First-principles data

monoclinic GaAl2In3P3As3 (#8), uniaxially strained by -1% along [001]
functional: DFT (PBEsol)
d_max from In to its first coordination shell: 2.622 Å
mean transverse normal strain: 0.273 %

cubic Pd6FeMn (#225)
functional: PET-OMat-S (machine-learned potential)
min. optical phonon freq. at Γ (imag. as negative): 59.74 cm-1

K2PtBr4 (P4/mmm), +2.4% biaxial strain in the (001) plane, other dimensions held
functional: B3LYP
theoretical minimum direct energy gap: 3.187 eV

CoNiSi4 (C2/m), -4.5% biaxial strain in the (010) plane
functional: GFN1-xTB (tight binding)
strain energy: 36.26 meV/atom
mean in-plane normal stress in the tension-positive convention: -9.653 GPa

InGaNAs (P3m1), +2.4% biaxial strain in the (0001) plane
functional: DFT (PBEsol)
cell length a: 3.692 Å
c-axis lattice parameter: 6.490 Å
theoretical density: 5.926 g cm⁻³
mean distance to the closest neighbouring atom: 2.249 Å
shortest In–X distance (X in the first shell): 2.159 Å
d_max from In to its first coordination shell: 2.159 Å

orthorhombic W3Ta2CN4 (#38), uniaxially strained by +0.5% along [001]
functional: DFT (PBEsol)
mean atomic volume: 10.4 Å^3/atom

tetragonal SnTiS4 (#82), uniaxially strained by -3% along [001]
functional: DFT (PBEsol)
strain energy: 1.361 meV/atom
tension-positive uniaxial stress: -0.535 GPa

monoclinic Ni3CoSi8 (#12), uniaxially strained by -0.5% along [010]
functional: DFT (PBEsol)
mean atomic volume: 12.8 Å^3/atom

Li2PdH4 (I4/mmm)
functional: DFT (PBEsol)
elastic stiffness constant C13: 8.20 GPa
elastic stiffness constant C33: 69.22 GPa
elastic stiffness constant C44: 4.98 GPa
Poisson's ratio (Voigt–Reuss–Hill average): 0.317

triclinic Pt2ZnHgF12 (#2)
functional: DFT (PBEsol)
conduction-band effective mass: 2.73 mₑ

monoclinic PbCu2O2 (#15), shear strain of +2.25% between the [001] and [010] directions
functional: PET-OMat-S (machine-learned potential)
strain energy: 0.574 meV/atom
shear stress τ: 0.522 GPa

hexagonal GaInSc2Se6 (#187)
functional: DFT (PBEsol)
cell length a: 4.276 Å
c-axis lattice parameter: 15.92 Å
theoretical density: 4.928 g cm⁻³
mean distance to the closest neighbouring atom: 2.618 Å

HfMoS4 (P-4m2)
functional: PET-OMat-S (machine-learned potential)
mean atomic volume: 19.0 Å^3/atom

tetragonal Zr2BaPbO6 (#123), uniaxially strained by -1% along [100]
functional: r2SCAN meta-GGA
c-axis lattice parameter: 8.382 Å
theoretical density: 7.101 g cm⁻³
mean distance to the closest neighbouring atom: 2.255 Å
shortest Zr–X distance (X in the first shell): 2.072 Å
d_max from Zr to its first coordination shell: 2.117 Å
mean transverse normal strain: 0.227 %

tetragonal Ti2YKO6 (#123)
functional: DFT (PBE)
cell length a: 3.901 Å
c-axis lattice parameter: 7.768 Å
theoretical density: 4.492 g cm⁻³
mean distance to the closest neighbouring atom: 2.096 Å
shortest Ti–X distance (X in the first shell): 1.935 Å
d_max from Ti to its first coordination shell: 1.966 Å

monoclinic AlBP2 (#6), +1% strain along the [001] axis, no transverse cell relaxation
functional: DFT (PBE)
harmonic average of the effective mass of holes over crystal directions: 0.364 mₑ
strain energy: 1.125 meV/atom
tension-positive uniaxial stress: 2.456 GPa

tetragonal AlScLa2O6 (#87), uniaxially strained by +1% along [100]
functional: DFT (PBEsol)
mean atomic volume: 11.9 Å^3/atom

tetragonal Ge4SSe3 (#123)
functional: DFT (PBEsol)
remark: without LO-TO splitting
highest Γ-point phonon frequency: 193 cm-1

orthorhombic Ni2PtGeSi2 (#25), 8 GPa
functional: DFT-LDA
average DOS within approximately ±0.4 eV of the Fermi level: 0.259 states/eV per atom

Ti4CN3 (Cmmm), +1% biaxial strain in the (100) plane, other dimensions held
functional: DFT (PBE)
mean distance to the closest neighbouring atom: 2.138 Å
shortest C–X distance (X in the first shell): 2.130 Å
d_max from C to its first coordination shell: 2.136 Å

SiO2 (Fd-3m), +2.4% uniaxial strain along [111], other dimensions held
functional: DFT-LDA
theoretical minimum direct energy gap: 6.224 eV
lab value: unstrained SiO2 (P42/mnm): optical gap 8.75 eV (single crystal, 290 K, optical absorption threshold)

tetragonal GaAuMn6C2 (#123), +1% (100) biaxial strain, out-of-plane dimension fixed
functional: DFT (PBE)
magnetic moment per atom: 1.46 μB per atom

Mg2PbSi (P63/mmc)
functional: revPBE
formation energy per atom: 0.37 eV per atom

alpha-VNaO3, biaxial ε∥ = -1%, (001) plane
functional: revPBE
theoretical Eg: 3.20 eV
lab value: unstrained VNaO3 (C2/c): band gap 3.1 eV (powder, 295 K, diffuse reflectance)